Simulation summary

- Cd5S2Se3 (space group R3m), +0.5% isotropic strain within the (0001) plane: HSE06 a-axis length 4.290 Å, c lattice constant 52.15 Å, crystallographic density Dx 5.172 g/cm3, mean nearest-neighbour (NN) spacing 2.602 Å, shortest Cd nearest-neighbour distance 2.550 Å, maximum distance from Cd to its first-shell neighbors 2.663 Å
- w-BN, uniaxial [11-20] strain of -4.5%, laterally clamped: non-SCC DFTB (tight binding) computed smallest direct gap 8.404 eV; vs measured: BN (hexagonal (layered), P63/mmc): smallest direct gap 6.42 eV (film, 300 K, photocurrent excitation spectroscopy)